{"formula": "defect chalcopyrite Ga2HgSe4", "xc": "DFT-LDA", "V/N [A^3/atom]": 24.5}
{"formula": "B20 ReSi", "xc": "PET-OMAD-S (machine-learned potential)", "V/N [A^3/atom]": 13.5, "expt.": "volume = 13.61 Å³/atom (diffraction)"}
{"formula": "w-BN", "sg": "P63mc, #186", "case": "+2% biaxial strain in the (10-10) plane", "xc": "revPBE+D3(BJ)", "V/N [A^3/atom]": 6.0, "expt.": "unstrained BN (F-43m): volume = 5.91 Å³/atom (diffraction)"}
{"formula": "VMoN2", "sg": "Imm2", "xc": "DFT (r2SCAN)", "V/N [A^3/atom]": 9.3}
{"formula": "CaF2-type Al2Pt", "xc": "DFT (r2SCAN)", "V/N [A^3/atom]": 17.2, "expt.": "volume = 17.20 Å³/atom (diffraction)"}
{"formula": "trigonal Pb3STe2", "sg": "P-3m1, #164", "xc": "DFT (PBEsol)", "V/N [A^3/atom]": 30.6}
{"formula": "orthorhombic AlCuNi", "sg": "Imm2, #44", "xc": "PET-OMAD-S (machine-learned potential)", "V/N [A^3/atom]": 11.7}
{"formula": "B2 CdSc", "xc": "DFT (PBE)", "V/N [A^3/atom]": 22.3}
{"formula": "wurtzite ZnO", "case": "at 12 GPa", "xc": "DFT-LDA", "V/N [A^3/atom]": 10.7, "expt.": "ZnO (P63mc) at ambient pressure: volume = 11.90 Å³/atom (293 K, diffraction)"}
{"formula": "MgAl2O4 spinel", "sg": "Fd-3m", "case": "at 1.5 GPa", "xc": "PET-OMAD-S (machine-learned potential)", "V/N [A^3/atom]": 9.5, "expt.": "MgAl2O4 (Fd-3m) at ambient pressure: volume = 9.45 Å³/atom (diffraction)"}
{"formula": "GaBPSb", "sg": "P3m1", "case": "-4.5% uniaxial strain along [0001]", "xc": "AM05", "V/N [A^3/atom]": 18.7}
{"formula": "tetragonal NbZrHf2N4", "sg": "I-4m2, #119", "xc": "WC", "V/N [A^3/atom]": 11.4}